Sn4PbSiN2 (space group P2/m) by HSE → volume 19.8 Å³/atom
SrLuCuS2Se (space group Cmcm) by PET-OMat-S (machine-learned potential) → volume 22.6 Å³/atom
Ti3Mo2Al (space group P4/mmm), under an applied pressure of 4 GPa by HSE → volume 15.6 Å³/atom
Ca2Bi2O7 (space group C2/m) by GGA-PBEsol → volume 17.4 Å³/atom
C10H10F6IN2P (space group C2/m) by r²SCAN+D4 → volume 11.8 Å³/atom; vs experiment: volume 12.43 Å³/atom (170 K, diffraction)
FeZn2Al6 (space group P-62m), (0001)-plane biaxial strain: -0.5% by GGA-PBEsol → volume 14.6 Å³/atom
BaRh3Sn2 (space group P6/mmm) by SevenNet-0 (machine-learned potential) → volume 21.5 Å³/atom
Nb5B6 (space group Cmmm), +1% uniaxial deformation along [010] by r²SCAN → volume 10.9 Å³/atom
CoAu5 (space group Cmmm) by EAM (force field) (remark: not the ground state) → volume 16.0 Å³/atom
UCd (space group P4/mmm) by HSE (remark: doubtful: it relaxed to a cell whose proportions differ from the given one's by over 8%) → volume 23.1 Å³/atom
Y3NbO7 (space group Pnma) by GGA-PBEsol → volume 13.0 Å³/atom
MnFe2Sn3 (space group Cmmm) by r²SCAN → volume 18.8 Å³/atom